[r2SCAN] Ge5Si (P3m1, no. 156), uniaxial strain ∥ [0001]: +1.6%: theoretical energy gap = 0.5 eV
[r2SCAN] Al2InNAs2 (P3m1, no. 156), +1.5% equibiaxial strain in (0001): theoretical energy gap = 0.0 eV
[PBEsol+D3(BJ)] cubic magnesium peroxide, -1.5% equibiaxial strain in (001): theoretical energy gap = 4.0 eV [observed: MgO2 (Pa-3): optical gap 4.41 eV (nanostructure, UV-Vis absorption)]
[DD-r2SCANH] AlBiO3 (C2/m), -1% biaxial strain in the (001) plane: theoretical energy gap = 4.4 eV
[PBEsol] ZrTiCGe (P-6m2, no. 187): theoretical energy gap = 0.0 eV
[B1WC] MoBr6 (R-3, no. 148), at 8 GPa (remark: doubtful): theoretical energy gap = 0.4 eV
[LDA] Zr2AgZn (Pmm2): theoretical energy gap = 0.0 eV
[evGW0@PBEsol] Zn2CdBe3Te6 (P3m1, no. 156): theoretical energy gap = 2.1 eV
[HISS] dicopper tin trisulfide (Cc, no. 9), at 9 GPa: theoretical energy gap = 1.6 eV
[r2SCAN] rock-salt strontium oxide: theoretical energy gap = 3.8 eV [observed: band gap 6.1 eV (rocksalt, powder, O K-edge XES and XAS)]
[PBEsol] AgYSr2S4 (P2/m, no. 10): theoretical energy gap = 0.6 eV
[HSE06] zinc sulphide (R3m, no. 160), +4.5% equibiaxial strain in (0001), other strain components zero: theoretical energy gap = 2.8 eV [observed: ZnS (phase not stated): band gap 3.8 eV (n-type)]
[optB86b-vdW] RhVGe (F-43m, no. 216): theoretical energy gap = 0.3 eV
[r2SCAN+D3(BJ)] Sb4O2S2TeSe (Cm): theoretical energy gap = 0.9 eV
[r2SCAN+SOC] Zn2PtMg3 (P4/mmm, no. 123): theoretical energy gap = 0.0 eV
[MS-PBEl] Hf6NiGe2 (P-62m): theoretical energy gap = 0.0 eV
[HSE12s] WC-type molybdenum mononitride: theoretical energy gap = 0.0 eV [observed: MoN (P63mc): band gap 0 eV (a metal, no gap)]
[HSE06] La2YMg (Pmmm): theoretical energy gap = 0.0 eV
[LDA (VWN)] Al3Sc2La (P4/mmm, no. 123): theoretical energy gap = 0.0 eV
[PBEsol] Hg3Cd3Se2TeS3 (Cm, no. 8): theoretical energy gap = 0.0 eV
[r2SCAN+D3(BJ)] Hf2TeSe (Imma): theoretical energy gap = 0.0 eV
[PBEsol] Zn3S2Se (R3m): theoretical energy gap = 1.5 eV
[HSE06] Hf2Ge (I4/mcm, no. 140), under +4.5% shear between [001] and [110]: theoretical energy gap = 0.0 eV [observed: unstrained Hf2Ge (I4/mcm): band gap 0 eV (metallic, no gap)]
[LDA] rhombohedral BTO, +0.8% equibiaxial strain in (11-20): theoretical energy gap = 2.2 eV [observed: unstrained BaTiO3 (P4mm): band gap 3.3 eV]